Calculated properties

K2PbSnI6 (P4/mmm, #123)
functional: DFT (PBE)
orientationally averaged effective hole mass (harmonic average): 0.089 m₀

PbZnSnSe4 (I-4, #82)
functional: r2SCAN+rVV10
ΔHf: -0.46 eV per atom

SnI4 (P-43m)
functional: rev-vdW-DF2
νH: 0.231

PbSiGe2 (P3m1, #156), +1% isotropic strain within the (0001) plane
functional: DFT (PBE)
density of states within about 0.2 eV of the Fermi energy: 0.185 states/eV per atom

MnTe (P63/mmc, #194), at a pressure of 4 GPa
functional: DFT (PBEsol)
net magnetization: 0.00 Bohr magnetons per atom

rock-salt RbBr (Fm-3m, #225)
functional: PBE+D3(BJ)
mean atomic volume: 40.3 Å3/atom
experiment: volume = 40.65 Å³/atom (diffraction)

Y2GeSnO7 (Cm, #8), -2.25% isotropic strain within the (010) plane
functional: PET-OMat-S (machine-learned potential)
mean atomic volume: 15.0 Å3/atom

Sc3InAl2N6 (C2, #5), uniaxial [001] strain of -1%
functional: DFT (r2SCAN)
electron band mass: 0.49 m₀

wurtzite AlSb
functional: DFT (PBEsol)
mean atomic volume: 29.3 Å3/atom
experiment: AlSb (F-43m): volume = 28.86 Å³/atom (diffraction)

NbRuCoAl (P4mm, #99), -2.4% isotropic strain within the (001) plane
functional: DFT (PBEsol)
remark: doubtful
strain energy: 16.09 meV/atom

PdTe2 (P63/mmc, #194)
functional: rev-vdW-DF2
remark: doubtful
ΔE relative to the pyrite structure: 131.1 meV/atom

Pt4S3Se3Te2 (Pm, #6), uniaxial [100] strain of +3%
functional: PBE+D3(BJ)
cell length a: 5.012 Å
cell parameter along the b axis: 3.749 Å
c: 13.01 Å
crystallographic density Dx: 9.299 g/cm³
average nearest-neighbour interatomic distance: 2.488 Å
distance from tellurium to the closest atom in its first coordination shell: 2.637 Å

RhCuAl (P3m1, #156), at a pressure of 9 GPa
functional: DFT (PBEsol)
remark: without LO-TO splitting
highest optical phonon frequency at Γ: 393 cm^-1

Mg2Cd3Zn3O8 (P3m1, #156), uniaxial [0001] strain of -1.2%
functional: MACE-MPA-0 (machine-learned potential)
mean atomic volume: 13.9 Å3/atom

LiTaO3 (P4/mbm, #127)
functional: DFT (PBE)
mean atomic volume: 11.6 Å3/atom
experiment: LiTaO3 (R3c): volume = 10.57 Å³/atom (293 K, diffraction)

Hg4S3Se (P3m1, #156)
functional: Stillinger-Weber (force field)
shear modulus (VRH average): 22.69 GPa
Young's modulus (Voigt–Reuss–Hill average): 60.85 GPa
elastic constant C11: 96.01 GPa
elastic constant C12: 50.33 GPa
elastic constant C13: 45.38 GPa
elastic constant C33: 100.2 GPa